r²SCAN gives AgScTe2 (No. 115) an atomic volume of 34.0 Å^3/atom.
CHGNet 0.3.0 (machine-learned potential) gives F6NiPRb (No. 143) an atomic volume of 18.2 Å^3/atom.
HSE06 predicts that CaNb2O6 (No. 12) ((001) plane strained biaxially by +1%) has an atomic volume of 13.9 Å^3/atom. When unstrained CaNb2O6 (Pbcn) is measured, the volume is 12.41 Å³/atom (diffraction).
GGA-PBEsol gives BiLi3O9Ta2 (No. 164) an atomic volume of 12.7 Å^3/atom.
r²SCAN gives rock-salt AgBr (Fm-3m) an atomic volume of 24.2 Å^3/atom. In the lab, it shows a volume of 24.04 Å³/atom (diffraction).
GGA-PBEsol gives ZnCd2Al3Bi3Te3 (Cm) an atomic volume of 31.9 Å^3/atom.
r²SCAN gives BiNa2SeTe3Y (No. 6) ((010) plane strained biaxially by +1%) an atomic volume of 31.4 Å^3/atom.
LDA gives Ni2CuAl (P4/mmm) an atomic volume of 10.8 Å^3/atom.
HSE06 predicts that Ag2GeLi (No. 225) has an atomic volume of 16.3 Å^3/atom. Experimentally, Ag2GeLi (Fm-3m) has a volume of 15.82 Å³/atom (diffraction).
MACE-MPA-0 (machine-learned potential) gives Ti6Al3C2N (Cm) (-1.2% biaxial strain in the (010) plane) an atomic volume of 13.4 Å^3/atom.
r2SCAN+D3(BJ) predicts that BiSSbTe2 (No. 8) (-1% [010] uniaxial strain) has an atomic volume of 30.8 Å^3/atom.
GGA-PBEsol predicts that HfTi2SiC4 (P3m1) (-0.8% biaxial strain in the (0001) plane) has an atomic volume of 12.7 Å^3/atom.